{"compound": "Sc2PbSnO6", "space_group": "#148", "method": "SevenNet-l3i5 (machine-learned potential)", "remark": "without LO-TO splitting", "highest Γ-point phonon frequency [cm⁻¹]": 643}
{"compound": "SrCd2Ag", "space_group": "#123", "system": "in the SrIn2Ag lattice", "method": "PBE+D3(BJ)", "remark": "doubtful", "density of states within about 0.2 eV of the Fermi energy [states/eV per atom]": 0.474}
{"compound": "CdNiV2O6", "space_group": "#1", "method": "r²SCAN", "maximum spin magnetic moment on a single atom [μB]": 1.670}
{"compound": "TiMo2Se6", "system": "2D form", "method": "GGA-PBE", "electron work function [eV]": 5.1}
{"compound": "TiTaGe2", "space_group": "#25", "system": "under biaxial strain of -1% in the (100) plane", "method": "GGA-PBEsol", "average volume per atom [Å^3/atom]": 16}
{"compound": "TaMoC2", "space_group": "#123", "method": "GGA-PBEsol", "lowest ω_opt(Γ) (< 0 if imaginary) [cm⁻¹]": 144.7}
{"compound": "Zr3W3C5", "space_group": "#8", "method": "MACE-MPA-0 (machine-learned potential)", "bulk modulus B0 [GPa]": 246}
{"compound": "SnSi3", "space_group": "#160", "system": "uniaxial strain ∥ [11-20]: +1.5%, transverse dimensions constant", "method": "DFT-LDA", "calculated Eg [eV]": 0.0}
{"compound": "BaLaFe2O6", "space_group": "#225", "system": "treated as non-magnetic", "method": "DFT-LDA", "remark": "doubtful: it includes the strain energy of another functional's geometry", "energy relative to the ferromagnetically initialized state [meV per Fe atom]": 566.7}
{"compound": "TaSi2CGe2", "space_group": "P3m1", "method": "AM05", "calculated Eg [eV]": 0.0}
{"compound": "Sr2ScSbO6", "space_group": "#87", "system": "in the Sr2GaSbO6 lattice", "method": "GGA-PBE", "nearest-neighbor distance averaged over all atoms [Å]": 2.106, "mean distance between the scandium site and the 6 closest atoms [Å]": 2.063}
{"compound": "Ba2LaNbO6", "space_group": "#12", "system": "under biaxial strain of -0.8% in the (010) plane", "method": "r²SCAN", "strain energy [meV/atom]": 1.544, "average in-plane stress (tensile positive) [GPa]": -1.923}
{"compound": "Ni2PAsSe6", "space_group": "#8", "method": "MACE-MPA-0 (machine-learned potential)", "remark": "doubtful: it includes the strain energy of another functional's geometry", "enthalpy of formation [eV/atom]": -0.1}
{"compound": "MnCoB2", "space_group": "#31", "system": "+1.2% uniaxial strain parallel to [001]", "method": "CHGNet 0.3.0 (machine-learned potential)", "average volume per atom [Å^3/atom]": 8}
{"compound": "GaAlP2", "space_group": "#156", "method": "PBE+D2", "average volume per atom [Å^3/atom]": 20}
{"compound": "TlBiMo2O6", "space_group": "#25", "system": "under biaxial strain of -1.5% in the (100) plane", "method": "r²SCAN+rVV10", "remark": "doubtful", "strain energy [meV/atom]": 7.067}
{"compound": "zinc-blende cadmium(II) sulfide", "space_group": "#216", "system": "uniaxial strain ∥ [001]: +2%, transverse dimensions constant", "method": "GGA-PBE", "calculated Eg [eV]": 1.1, "experiment": "unstrained CdS (zincblende, F-43m): band gap = 2.4 eV (300 K, direct)"}
{"compound": "InGaAlP3", "space_group": "P3m1", "system": "+3% biaxial strain in the (0001) plane", "method": "GGA-PBEsol", "strain energy [meV/atom]": 19.20, "average in-plane stress (tensile positive) [GPa]": 4.532}
{"compound": "GaBNP", "space_group": "P-6m2", "method": "rev-vdW-DF2", "Fermi-surface average of vF [10⁵ m/s]": 2.879}
{"compound": "La2TiCoS6", "space_group": "#225", "method": "SevenNet-l3i5 (machine-learned potential)", "enthalpy of formation [eV/atom]": -1.4}
{"compound": "GeSc2Sb2Te7", "space_group": "#156", "method": "DFT-LDA", "remark": "doubtful: the gap is so narrow that the bands may be inverted", "average electron effective mass [m₀]": 2.39}
{"compound": "LaGaIn2O6", "space_group": "R3", "method": "AM05", "calculated Eg [eV]": 1.8}
{"compound": "wurtzite magnesium telluride", "method": "PET-OMat-S (machine-learned potential)", "average volume per atom [Å^3/atom]": 35, "experiment": "volume = 32.42 Å³/atom (diffraction)"}
{"compound": "NbSe2 (niobium(IV) selenide)", "system": "2D form", "method": "DFT-LDA", "electron work function [eV]": 5.8}
{"compound": "In3GaTe2Se2", "space_group": "#22", "system": "under 4.5 GPa", "method": "PET-OMat-S (machine-learned potential)", "average volume per atom [Å^3/atom]": 26}
{"compound": "Ta4CN", "space_group": "P312", "system": "-1.6% biaxial strain in the (11-20) plane", "method": "PET-MAD-S 1.6 (machine-learned potential)", "average volume per atom [Å^3/atom]": 13}
{"compound": "HfNb3N4", "space_group": "#25", "system": "biaxially strained by +1.5% in the (010) plane, cell otherwise fixed", "method": "GGA-PBEsol", "density of states within about 0.2 eV of the Fermi energy [states/eV per atom]": 0.358, "strain energy [meV/atom]": 11.07, "average in-plane stress (tensile positive) [GPa]": 11.10}
{"compound": "Cu2V3S6Te", "space_group": "#189", "method": "vdW-DF-cx", "lowest ω_opt(Γ) (< 0 if imaginary) [cm⁻¹]": -44.50}
{"compound": "SmLaSb2Te2", "space_group": "P4mm", "system": "-0.75% biaxial strain in the (100) plane", "method": "PET-OMat-S (machine-learned potential)", "average volume per atom [Å^3/atom]": 30}
{"compound": "TaAg", "space_group": "#65", "system": "in the WAg lattice", "method": "PET-OMat-S (machine-learned potential)", "lowest ω_opt(Γ) (< 0 if imaginary) [cm⁻¹]": -44.18}
{"compound": "NiO (nickel monoxide)", "system": "2D form", "method": "DFT-LDA", "total magnetic moment per atom [Bohr magnetons per atom]": 0.4}
{"compound": "SnSeTe", "space_group": "#164", "method": "r²SCAN+rVV10", "density of states within about 0.2 eV of the Fermi energy [states/eV per atom]": 0.507}